PET-OMAD-S (machine-learned potential) run on MnP-type PdSi (space group Pnma), +0.8% biaxial strain in the (010) plane finished: V/N = 14.6 A^3/atom [measured: unstrained PdSi (Pnma): volume = 14.51 Å³/atom (diffraction)]
PBEsol run on Ta₃Nb₂C₅ (space group R-3m, rhombohedral), +1% isotropic strain within the (0001) plane finished: density of states N(E) averaged over approximately EF ± 0.2 eV = 0.346 states/eV per atom, ΔE vs. the undeformed cell = 4.257 meV per atom, mean in-plane normal stress in the tension-positive convention = 6.172 GPa
PBEsol run on Zr₂N (space group P4₂/mnm, tetragonal) finished: density of states N(E) averaged over approximately EF ± 0.2 eV = 0.509 states/eV per atom
PBE+D3(BJ) run on SrPbAsI (space group Pmm2, orthorhombic) finished: V/N = 45.3 A^3/atom
SevenNet-0 (machine-learned potential) run on orthorhombic NiSi (space group Pnma, orthorhombic), -0.5% [010] uniaxial strain finished: V/N = 12.2 A^3/atom [measured: unstrained NiSi (Pnma): volume = 12.15 Å³/atom (diffraction)]
SevenNet-0 (machine-learned potential) run on SrNbAsS6 (space group P312) finished: elastic constant C44 = 9.54 GPa
GFN1-xTB (tight binding) run on TiO2(B) (space group C2/m) finished: computed band gap = 2.09 eV [measured: band gap = 3.0 eV (TiO2 (B), n-type)]
PBE run on Ta4VN5 (space group P-6m2), +1.6% biaxial strain in the (0001) plane, other dimensions held finished: density of states N(E) averaged over approximately EF ± 0.2 eV = 0.075 states/eV per atom
B3LYP+D3(BJ)-ATM run on In₃AlN₄ (space group R-3m, rhombohedral) finished: computed direct gap Eg,dir = 2.317 eV
PBE run on HfTi3O8 (space group C2/m), -1.6% uniaxial strain along [001] finished: CBM effective mass = 0.95 m_e
PBEsol run on BaSrO₂ (space group R-3m, rhombohedral), (11-20) biaxial strain, ε∥ = -3.6%, ε⊥ = 0 (remark: doubtful) finished: ΔE vs. the undeformed cell = 34.18 meV per atom
RPBE run on hexagonal WO3 (space group P6/mmm), +3% uniaxial strain along [1-100], other dimensions held finished: CBM effective mass = 0.25 m_e [measured: unstrained WO3 (P21/c): electron mass = 0.9 m_e (298 K, approximate value)]
LDA run on Cs2LiSbI6 (space group Fm-3m), +1.5% biaxial strain in the (001) plane finished: V/N = 39.7 A^3/atom
PBE run on Hf₂As₂S (space group P-3m1, trigonal) finished: ΔEf = -0.77 eV atom⁻¹
PBEsol run on ScGaAlInO6 (space group R3), -1.5% uniaxial strain along [0001] finished: computed band gap = 3.33 eV
MACE-MPA-0 (machine-learned potential) run on BSbO₄ (space group P6₄22, hexagonal) finished: ΔEf = -1.65 eV atom⁻¹